Calculated properties

compound & symmetry & case & method & remark & result & measured \\
\hline
VTiSiC3 & P3m1 & +3.6% shear strain between [11-20] and [1-100] & r²SCAN & without LO-TO splitting & top zone-centre optical mode 792 1/cm & - \\
monoclinic ordered CuIn₀.₅Ga₀.₅O₂ & P2/m & - & PBEsol & - & ΔEf -1.27 eV atom⁻¹ & - \\
cubic Mg₄LaY & F4̄3m & -4.5% biaxial strain in the (110) plane & LDA & - & calculated band gap 0.00 eV & - \\
tetragonal MgCu₂PbTe₄ & I4̄2m & - & LDA & - & density of states within about 0.2 eV of the Fermi energy 0.226 states/eV per atom & - \\
Ta2PtPd & Cmmm & +1% biaxial strain in the (001) plane & PBEsol+DMFT & - & long-time d-shell moment in the paramagnet (maximum over sites) 0.017 μB; largest instantaneous d-shell magnetic moment 0.825 μB; mass enhancement m*/m 1.008 & - \\
orthorhombic MgTiAg₄ & Cmmm & - & PBEsol & - & volume per atom 16.7 Å³ per atom & - \\
cubic ScRuNiIn & F4̄3m & - & r2SCAN+rVV10 & - & volume per atom 15.7 Å³ per atom & - \\
cubic NaLi₂As & Fm3̄m & - & MS2 & - & harmonic mean of the directional hole effective masses 0.323 m0 & - \\
wurtzite BeO & P63mc & -2% biaxial strain in the (10-10) plane & Tersoff (force field) & - & volume per atom 7.2 Å³ per atom & unstrained BeO (P63mc): volume 6.90 Å³/atom (diffraction) \\
trigonal WRe₃S₆Te₂ & P3m1 & - & PBEsol+SOC & - & net spin moment 0.05 μ_B/atom & - \\
tetragonal ordered Ga₀.₄Al₀.₆Sb & I4̄m2 & - & PET-OMat-S+D3(BJ) (machine-learned potential) & - & volume per atom 29.0 Å³ per atom & - \\
monoclinic ordered GaP₀.₈Sb₀.₂ & Cm & - & r²SCAN & - & calculated band gap 1.10 eV & - \\
monoclinic BiO₂ & C2/c & - & HSE06 & - & calculated minimum direct energy gap 2.417 eV & optical gap 2.0 eV (at an unstated temperature) \\
monoclinic Ge₆Se₂Te₃S & C2 & - & r²SCAN & doubtful & electron effective mass 0.18 m0 & - \\
tetragonal MgScCu & I4mm & - & PET-OMat-S (machine-learned potential) & - & ΔEf -0.12 eV atom⁻¹ & - \\
tetragonal KLiCdSe₂ & I4̄m2 & - & PET-OMAD-S (machine-learned potential) & - & elastic tensor component C44 3.88 GPa; Poisson's ratio from the Hill-averaged bulk and shear moduli 0.318 & - \\
hexagonal Ca₂PdCuP₂ & P6̄m2 & - & PBEsol & - & density of states within about 0.2 eV of the Fermi energy 0.232 states/eV per atom; Hill shear modulus 40.78 GPa; isotropic Young's modulus in the Voigt–Reuss–Hill (VRH) scheme 105.5 GPa; elastic tensor component C11 178.9 GPa; elastic tensor component C12 102.6 GPa; elastic tensor component C13 37.75 GPa & - \\
tetragonal ordered HgS₀.₄Se₀.₆ & I4̄m2 & - & optB88-vdW+U & - & calculated band gap 0.00 eV & - \\
cubic TiRh₂In & Fm3̄m & - & CHGNet 0.3.0 (machine-learned potential) & without LO-TO splitting & top zone-centre optical mode 135 1/cm & - \\
monoclinic Sr₂Li₂HfSe₅ & C2/m & - & HSE06 & - & calculated band gap 1.51 eV & - \\
YMg2SbO6 & R3 & - & r²SCAN & - & volume per atom 11.7 Å³ per atom & - \\
rhombohedral ordered Cd₀.₂₅Zn₀.₇₅Se₀.₇₅Te₀.₂₅ & R3m & - & r²SCAN & - & volume per atom 25.6 Å³ per atom & - \\
trigonal MgPbSe₂ & P3̄m1 & - & N12-SX & - & calculated minimum direct energy gap 1.403 eV; harmonic mean of the directional hole effective masses 0.274 m0 & - \\
orthorhombic MoNi₅ & Cmmm & - & EAM (force field) & - & volume per atom 11.5 Å³ per atom & - \\